DFT results

trigonal Mg2Zn2S3Se [P3m1] by r2SCAN -> calculated smallest direct gap 2.438 eV
Mg2Cd3Te5 [R3m], (11-20) surface, 4.6 Å film by PBEsol -> calculated smallest direct gap 2.296 eV; vs experiment: Cd0.6Mg0.4Te (alloy, F-43m): band gap 2.35 eV (film, 5 K)
ilmenite MgSnO3, (0001) slab, 19.0 Å film by HSE06@PBE -> calculated smallest direct gap 4.403 eV
orthorhombic KNa2Cl3 [Immm] by HSE06 -> calculated smallest direct gap 6.411 eV
CdMgSSe [R3m] by HSE06@PBE -> calculated smallest direct gap 2.245 eV
trigonal PbSbAsO6 [P312], (11-20) slab, 5.1 Å film by PBEsol -> calculated smallest direct gap 2.918 eV
monoclinic GeSi2N4 [P2_1/m] by LDA -> calculated smallest direct gap 3.600 eV
monoclinic ordered MoS1.5Se0.5 [C2/m], free-standing 2D crystal, 1 layer by HSE06@PBE -> calculated smallest direct gap 2.122 eV
rhombohedral AsSbSe2Te [R3m], free-standing 2D crystal, 2 layers by LDA -> calculated smallest direct gap 0.435 eV
rhombohedral Be3ZnS2Te2 [R3m], (11-20) slab, 3.8 Å film by r2SCAN -> calculated smallest direct gap 3.676 eV
rhombohedral InGa2Al2Sb5 [R3m], (11-20) slab, 8.8 Å film by r2SCAN -> calculated smallest direct gap 1.347 eV
rhombohedral ScGaZnO4 [R3m], (11-20) slab, 4.9 Å film by LDA -> calculated smallest direct gap 2.592 eV
trigonal Al3PAsSb [P3m1], (11-20) slab, 6.2 Å film by HSE06+D3(BJ) -> calculated smallest direct gap 0.747 eV
trigonal ordered In0.5Ga0.5Se [P-3m1], free-standing 2D crystal, 2 layers by HSE06@PBE -> calculated smallest direct gap 1.828 eV
Ga2AlNP2, (010) film, about 7 Å thick (on the ordered crystal's own axes) by HSE06@PBE -> calculated smallest direct gap 2.599 eV
LiNbO3-type LiTaO3, (11-20) slab, 10.4 Å film by HSE06@PBE -> calculated smallest direct gap 5.277 eV; vs experiment: bulk LiTaO3 (R3c): smallest direct gap 4.9 eV (298 K)
lonsdaleite (C) [P63/mmc], (0001) surface, 6.2 Å film, hydrogen-capped by PBE+D3(BJ) -> calculated smallest direct gap 2.583 eV; vs experiment: bulk C (diamond, Fd-3m): smallest direct gap 7.0 eV (approximate, optical spectrum threshold)
monoclinic Si3GeC2O4 [C2], free-standing 2D crystal, 1 layer by HSE06@PBE -> calculated smallest direct gap 3.653 eV
cubic AlN [F-43m] by PBE -> calculated smallest direct gap 4.146 eV; vs experiment: AlN (F-43m): smallest direct gap 5.93 eV (film, spectroscopic ellipsometry)
2H-Si0.5Ge0.5, (11-20) slab, 5.9 Å film, hydrogen-capped by HSE06@PBE -> calculated smallest direct gap 3.264 eV
akimotoite (MgSiO3) [R-3], (10-11) slab, 8.0 Å film by PBE+D3(BJ) -> calculated smallest direct gap 3.165 eV; vs experiment: bulk MgSiO3 (enstatite, Pbca): band gap 8.8 eV (300 K, normal-incidence specular reflectance)
Pb2SSe [R-3m], (11-20) surface, 8.5 Å film by LDA -> calculated smallest direct gap 1.163 eV; vs experiment: bulk PbS0.5Se0.5 (alloy, Fm-3m): band gap 0.33 eV (300 K)
monoclinic SnGeBi4Te8 [C2/m], free-standing 2D crystal, 2 layers by PBE0@PBE -> calculated smallest direct gap 1.414 eV
ScInGa2O6 [P-3m1], (10-10) surface, 8.6 Å film by PBEsol -> calculated smallest direct gap 1.935 eV